Simulation summary

We ran DFT-PBEsol on Cr3FeAs4 (space group P2/m) and found that its formation energy is -0.15 eV per atom. We ran PBE+D3(BJ) on CdSnO2 (space group P4mm) and found that its electron effective mass is 0.37 electron masses. We ran DFT (LDA) on InGaN₂ (space group P3m1) ((0001) biaxial strain, ε∥ = +1.5%, ε⊥ = 0) and found that its energy relative to the unstrained cell is 6.415 meV/atom and its mean in-plane stress, positive in tension is 5.338 GPa. We ran DFT-PBEsol on orthorhombic IrSi and found that its density is 13.09 g/cm³, its mean distance to the nearest neighbour is 2.409 Å, its lattice constant a is 5.539 Å, its lattice constant b is 3.211 Å, its lattice constant c is 6.286 Å and its mean distance from the Ir site to its 10 nearest neighbours is 2.649 Å. In the lab, it shows a density of 13.065 g/cm³ (X-ray) and a = 5.558, b = 3.211, c = 6.273 Å (diffraction, on the paper's own axes).